First-principles data

Br2ICl (space group C2/m), -1.5% biaxial strain in the (001) plane by r2SCAN+D3(BJ) (remark: without LO-TO splitting) -> highest-frequency Γ mode without LO–TO splitting 261 cm^-1
ordered CuS0.5Te0.5 (space group P-4m2) by MACE-MPA-0 (machine-learned potential) -> bulk modulus K 61 GPa
Ga5InSe6 (space group Cm) by r2SCAN+D3(BJ) -> volume per atom 25.5 A^3/atom
AlBa2O6Ta (space group Fm-3m) by GGA-PBEsol -> electron effective mass m* 0.84 m₀
BaPd2Zn (space group R-3m) by r2SCAN meta-GGA (remark: doubtful) -> c-axis Drude plasma frequency 3.265 eV
rock-salt PbSe, -2.4% uniaxial strain along [111] by B3LYP -> volume per atom 30.9 A^3/atom; vs measured: unstrained PbSe (Fm-3m): volume 28.71 Å³/atom (diffraction)
ordered Cs0.5Rb1.5KAs (space group P3m1), at 2 GPa by r2SCAN meta-GGA -> volume per atom 37.0 A^3/atom
ordered BeCd2Se0.5Te2.5 (space group P3m1) by PET-OMat-S (machine-learned potential) (remark: without LO-TO splitting) -> highest-frequency Γ mode without LO–TO splitting 505 cm^-1
Se4Sr (space group C2/c) by HSE06 hybrid DFT (remark: doubtful: this method may have relaxed the cell to another structure than the given one; without LO-TO splitting) -> highest-frequency Γ mode without LO–TO splitting 259 cm^-1
SeSn (space group P3m1), +2.4% biaxial strain in the (0001) plane by HSE06 hybrid DFT -> calculated VBM–CBM gap 0.31 eV; vs measured: unstrained SeSn (Pnma): band gap 0.9 eV (indirect)
Ba2CaSe4Sn (space group P2/m) by r2SCAN meta-GGA (remark: doubtful) -> electron effective mass m* 0.45 m₀
AlInN3Sc (space group P3m1), -2.25% uniaxial strain along [1-100], other dimensions held by TPSS -> energy difference ΔE with respect to the unstrained lattice 7.637 meV atom⁻¹, applied uniaxial stress (σ > 0 for tension) -9.471 GPa